compound; symmetry; system; theory; remark; result; measured
Sr6Ca2As2Te5; R-3m; -; r2SCAN+rVV10; -; formation energy from the elements -1.8 eV atom⁻¹; -
ScH2I; P21/c; -; r2SCAN meta-GGA; -; computed band gap 2.2 eV; -
Ti10Ga3PbSnC6; P3m1; -; DFT (PBEsol); -; magnetic moment per atom 0.0 μB per atom; -
MgZr4Pt4Au2Pb4Sn; I-4; (212) surface; r2SCAN+rVV10; perhaps lowered by a distortion; E_surf 1.5 J/m^2; -
zinc-blende cadmium telluride; -; -; r2SCAN+rVV10; -; volume 35 Å³/atom; volume = 34.01 Å³/atom (diffraction)
Mg3VS4; P-3m1; gap: HSE06, wavelength: 589, thickness: 500; r2SCAN+rVV10 with independent particles and HSE06's gap, at long wavelengths; -; "index of refraction n(λ → ∞) at the independent-particle level 2.30; zero-frequency birefringence at the independent-particle level 0.018"; -
NiCuBi2; P-3m1; (01-12) surface, nonmagnetic calculation; r2SCAN meta-GGA; -; work function Φ 4.3 eV; -
AlTa2CS2; P63/mmc; -; r2SCAN+rVV10; -; formation energy from the elements -0.7 eV atom⁻¹; -
lanthanum oxynitrate; P-62c; -; r2SCAN meta-GGA; -; formation energy from the elements -1.8 eV atom⁻¹; -
SnSiSe4; I-4; -; HSE06 hybrid DFT; -; "computed direct band gap 2.61 eV; computed SOC-corrected band gap 2.53 eV"; -
Fe2Al3Si; Fd-3m; -; r2SCAN meta-GGA; -; "density 4.75 g/cm^3; E_hull (compound itself excluded from the hull) 8 meV per atom; atomisation energy per atom 4.38 eV atom⁻¹; electronic DOS g(EF) 0.32 per eV per atom"; -
ZrIrSb; F-43m; (331) surface; r2SCAN+rVV10; may be polar; E_surf 2.1 J/m^2; -
NiPSe; Pbcn; -; r2SCAN meta-GGA; -; magnetic moment per atom 0.0 μB per atom; -
NbPd; Pnma; -; r2SCAN meta-GGA; -; magnetic moment per atom 0.6 μB per atom; -
PdPt17S36; P2/m; -; r2SCAN+rVV10; -; "shear modulus G 35 GPa; Young modulus 85 GPa"; -
ZnBe3O4; I-42m; -; the RPA on the rivals' mixture (on r2SCAN's orbitals); -; energy relative to the competing phase assemblage in the random-phase approximation 90 meV per atom; -
Tb3BiO6; Ia-3; -; PBEsol with Hubbard-I f levels; probably, if the other bands' is wider than in PBEsol; computed Hubbard-I band gap, where it vanishes or is determined by a 4f level 3.8 eV; -
Ba3C12O2; P-3m1; -; r2SCAN meta-GGA; -; formation energy from the elements -0.7 eV atom⁻¹; -
Ir2Al9; P21/c; neutral V_Al defect; r2SCAN with the RPA's correction; -; vacancy formation energy for the most electropositive element with RPA correction 1.55 eV; -
Ga3SiCN3; Pm; -; r2SCAN meta-GGA; -; computed band gap 3.0 eV; -
HfMoSi; Pnma; (101) surface; r2SCAN meta-GGA; -; E_surf 2.5 J/m^2; -
Sr2AlNbO6; Fm-3m; -; r2SCAN meta-GGA; -; "density 5.50 g/cm^3; E_hull (compound itself excluded from the hull) -47 meV per atom; atomisation energy per atom 6.36 eV atom⁻¹"; -
Sr10O(AsO4)6; P-6; (10-10) surface; r2SCAN meta-GGA; -; E_surf 0.8 J/m^2; -
Ti3Cr2Tc2; R-3m; (11-20) surface; r2SCAN meta-GGA; -; work function Φ 4.5 eV; -